Within DFT-LDA, Bi$_3$SbSe$_3$Te$_3$ (Cm, monoclinic) (biaxial ε$_∥$ = +2%, (001) plane) is found to have an E$_{strained}$ − E$_{unstrained}$ of 4.481 meV atom⁻¹ and a direction-averaged in-plane stress σ$_{ip}$ (positive for tension) of 1.159 GPa.
Within HSE, Cd$_2$MnSeTe$_2$ (Imm2, orthorhombic) (biaxial ε$_∥$ = -2%, (001) plane) is found to have a magnetic moment of 0.83 Bohr magnetons per atom.
Co$_2$PtPdSi$_2$ (P-4m2, tetragonal) was studied in GGA-PBE, where its cell parameter a equals 3.903 Å, its lattice parameter c equals 5.459 Å, its volumetric mass density equals 9.493 g/cm3, its average nearest-neighbor distance equals 2.352 Å, its minimum first-shell distance around Pd equals 2.489 Å and its longest Pd bond length in the first coordination shell equals 2.760 Å.
Within PBE+U, SrMnAs$_2$O$_7$ (P-1, triclinic) is found to have a cell parameter a of 5.791 Å, a b-axis length of 7.175 Å and a lattice parameter c of 7.508 Å.
In experiments on GaN (P63mc), the volume is 11.52 Å³/atom (diffraction). Within optB88-vdW, zinc-blende GaN (F-43m, cubic) is found to have a V/N of 11.9 Å³/atom.
Zr$_4$CN$_3$ (Cmmm, orthorhombic) was studied in MACE-MPA-0 (machine-learned potential), where its V/N equals 12.4 Å³/atom.
ZrPtS$_4$ (C2/m, monoclinic) (+1.6% [001] uniaxial strain, lateral dimensions fixed) was studied in rVV10, where its average nearest-neighbor distance equals 2.489 Å, its minimum first-shell distance around Zr equals 2.579 Å and its longest Zr bond length in the first coordination shell equals 2.612 Å.
Sr$_2$TiSnO$_6$ (P4/mmm, tetragonal) was studied in vdW-DF-cx, where its V/N equals 12.8 Å³/atom.
Within TPSS, Sn2BiTaO6 (Pmm2) is found to have an average electron effective mass of 0.64 m0.
Within GGA-PBEsol, ordered Hf$_{0.125}$Ti$_{0.875}$Si (Pm, monoclinic) (biaxial ε$_∥$ = -4.5%, (001) plane) is found to have a V/N of 14.2 Å³/atom.
A sheet of ordered Hg$_{0.5}$Zn$_{0.5}$Br$_2$ (same cell size and shape as CdZnBr$_4$) was studied in LDA (VWN), where its theoretical VBM–CBM gap equals 1.86 eV.
IrPd$_2$Au$_3$ (C2/m, monoclinic) was studied in GGA-PBEsol, where its E$_f$ equals 0.14 eV per atom.
Within DFT-LDA, Mg4Zn3O7 (Cm) (remark: doubtful) is found to have a hole effective mass (harmonic mean over directions) of 1.371 m0.
As measured, KAlSiO4 (P63) has a formation enthalpy of -2111.8 kJ/mol, or -3.1268 eV/atom (kalsilite, 298 K). low kalsilite (KAlSiO$_4$) was studied in MS2 (remark: doubtful: it includes the strain energy of another functional's geometry), where its E$_f$ equals -2.93 eV per atom.
Ta$_4$AlGeC$_2$ (P-6m2, hexagonal) was studied in PET-OMat-S (machine-learned potential) (remark: without LO-TO splitting), where its maximum zone-center phonon frequency (no LO-TO splitting) equals 649 1/cm.
Within MACE-MPA-0 (machine-learned potential), BiSb7 (R3m) is found to have a bulk modulus B$_0$ of 35 GPa.
Within DFT-LDA, rock-salt BP (remark: doubtful: it includes the strain energy of another functional's geometry) is found to have a relative energy vs. the wurtzite polymorph of 1031 meV atom⁻¹.
TlAlSSe (R3m, rhombohedral) was studied in GGA-PBEsol, where its volumetric mass density equals 6.534 g/cm3, its average nearest-neighbor distance equals 2.668 Å, its cell parameter a equals 3.653 Å, its lattice parameter c equals 22.58 Å and its average distance from the Al site to its 6 nearest neighbors equals 2.507 Å.
AuCuSn$_2$ (Pnnm, orthorhombic) (-1% strain applied along the [001] axis) was studied in DFT-LDA, where its V/N equals 19.9 Å³/atom.
Na$_2$MnZnAs$_2$ (P-4m2, tetragonal) was studied in GGA-PBE, where its theoretical VBM–CBM gap equals 0.45 eV.
Within GGA-PBE, GeWO$_5$ (I4mm, tetragonal) is found to have an average electron effective mass of 1.14 m0.
Hf$_4$CN$_3$ (C2/m, monoclinic) (C2/m-type order, 38% pairs of dissimilar atoms) was studied in GGA-PBEsol, where its density of electronic states g(E) within roughly 0.4 eV on either side of the Fermi level equals 0.252 states/eV per atom and its ΔE relative to the C2/m ordered structure (46% unlike pairs) equals 7.137 meV atom⁻¹.
Zn$_6$S$_5$Se (P-4m2, tetragonal) was studied in PET-OMAD-S+D3(BJ) (machine-learned potential), where its E$_f$ equals -0.82 eV per atom.
Within GGA-PBEsol, TaZr$_3$Si$_3$Ge (Pmm2, orthorhombic) is found to have a density of electronic states g(E) within roughly 0.2 eV on either side of the Fermi level of 0.494 states/eV per atom.
Pb2ZrTiO6 (Pmm2) (+2.4% biaxial strain in the (010) plane, other dimensions held) was studied in DFT-LDA, where its hole effective mass (harmonic mean over directions) equals 0.513 m0, its E$_{strained}$ − E$_{unstrained}$ equals 12.27 meV atom⁻¹ and its direction-averaged in-plane stress σ$_{ip}$ (positive for tension) equals 5.762 GPa.
Within rev-vdW-DF2, InGa$_2$P$_3$ (I-4m2, tetragonal) is found to have a hole effective mass (harmonic mean over directions) of 0.150 m0.
ZnGeNAs (P3m1) was studied in GGA-PBE, where its cell parameter a equals 3.548 Å, its lattice parameter c equals 6.356 Å, its volumetric mass density equals 5.438 g/cm3, its average nearest-neighbor distance equals 2.144 Å, its minimum first-shell distance around As equals 2.425 Å and its longest As bond length in the first coordination shell equals 2.505 Å.
Within GGA-PBE, BaSrHfTiO$_6$ (Cm, monoclinic) (-2% strain applied along the [001] axis) (remark: doubtful) is found to have a hole effective mass (harmonic mean over directions) of 1.266 m0.
Within DFT-LDA, YbGeP2 (P3m1) (at 4 GPa) is found to have a density of electronic states g(E) within roughly 0.2 eV on either side of the Fermi level of 0.777 states/eV per atom and a mean carrier speed at the Fermi energy of 2.843 10⁵ m/s.
CaLaAlO4 (I4mm) (on the lattice of SrLaAlO4) was studied in SevenNet-l3i5 (machine-learned potential), where its wavenumber of the lowest-lying optical phonon at the Brillouin zone centre (negative if imaginary) equals 96.82 1/cm.
ordered MoSe$_{0.5}$S$_{1.5}$ (P3m1, trigonal) (biaxial ε$_∥$ = +0.8%, (0001) plane) was studied in GFN1-xTB (tight binding) (remark: doubtful: it relaxed to a cell whose proportions differ from the given one's by over 8%), where its hole effective mass (harmonic mean over directions) equals 1.208 m0, its E$_{strained}$ − E$_{unstrained}$ equals 1.289 meV atom⁻¹ and its direction-averaged in-plane stress σ$_{ip}$ (positive for tension) equals 1.383 GPa.
NbTeF$_2$ (P4/mmm, tetragonal) (biaxial ε$_∥$ = +3.6%, (001) plane) was studied in MACE-MPA-0 (machine-learned potential), where its V/N equals 23.8 Å³/atom.